DFT results

AM05 gives tetragonal O₃W [P4/ncc] (+3% uniaxial strain along [110]) a volume of 14.1 Å^3/atom. When unstrained O3W (P4/ncc) is measured, the volume is 13.74 Å³/atom (diffraction). HSE06 hybrid DFT gives monoclinic Ag₂CdSe₂SiTe₂ [C2] a volume of 28.7 Å^3/atom. r2SCAN meta-GGA gives InAl4PAs4 [R3m] (-1.5% uniaxial strain along [0001]) a volume of 23.2 Å^3/atom. r²SCAN-L gives orthorhombic GaMgRu [Pmmm] a volume of 18.2 Å^3/atom. PET-OMat-S (machine-learned potential) gives monoclinic AuCuNi₂ [C2/m] a volume of 12.8 Å^3/atom. BEEF-vdW predicts that tetragonal ordered TiPtCuIn₀.₅Al₀.₅ [P4̄m2] has a volume of 15.6 Å^3/atom. PET-MAD-S 1.6+D3(BJ) (machine-learned potential) gives Hf4N4AtBr3 [Fmm2] a volume of 22.2 Å^3/atom. HSE06 hybrid DFT predicts that monoclinic ordered Cd₀.₂₅Hg₀.₅Mg₀.₂₅S [Cm] has a volume of 25.0 Å^3/atom. GGA-PBEsol gives cubic Li₂NaSb [Fm3̄m] a volume of 19.4 Å^3/atom. MACE-MPA-0 (machine-learned potential) predicts that hexagonal Al₆PtSi₂ [P6̄2m] has a volume of 16.3 Å^3/atom. r2SCAN meta-GGA predicts that orthorhombic ordered Mg₀.₄Cd₀.₆Se₀.₄Te₀.₆ [Imm2] (at 2 GPa) has a volume of 30.5 Å^3/atom. r2SCAN meta-GGA predicts that trigonal Al₁₀NbW [P312] has a volume of 15.5 Å^3/atom. SevenNet-0 (machine-learned potential) predicts that CrTiCoSi [F-43m] has a volume of 12.3 Å^3/atom. PET-MAD-S 1.6 (machine-learned potential) gives orthorhombic ordered Mg₀.₂₅Zn₀.₇₅Se₀.₇₅Te₀.₂₅ [Amm2] a volume of 25.0 Å^3/atom. AM05 predicts that tetragonal Ir₄Ru [I4/m] has a volume of 13.8 Å^3/atom. HISS+SOC gives tetragonal AlBeGaTe₄ [I4̄] a volume of 28.6 Å^3/atom. r2SCAN meta-GGA predicts that tetragonal AlBCo [P4/nmm] has a volume of 10.1 Å^3/atom. HSE06 hybrid DFT gives orthorhombic PSbSe [Immm] a volume of 23.3 Å^3/atom. r2SCAN meta-GGA predicts that tetragonal ordered Mg₀.₅Cd₀.₅Se [I4̄2d] has a volume of 27.5 Å^3/atom. TM predicts that orthorhombic InNbTi₂ [Cmmm] has a volume of 18.0 Å^3/atom. PET-MAD-S 1.6 (machine-learned potential) predicts that orthorhombic Al₂Ga₂N₃P [Cmm2] has a volume of 12.9 Å^3/atom. MS2 gives hexagonal AlNi [P6₃/mmc] a volume of 13.7 Å^3/atom. Experiment gives AlNi (Pm-3m) a volume of 11.96 Å³/atom (diffraction). vdW-DF-cx gives rhombohedral Cl₆Cu₂InTl [R3̄] (at 1 GPa) (remark: doubtful: it relaxed to a cell whose proportions differ from the given one's by over 8%) a volume of 25.4 Å^3/atom. AM05 gives CaZn5Te6 [P-31m] a volume of 24.7 Å^3/atom.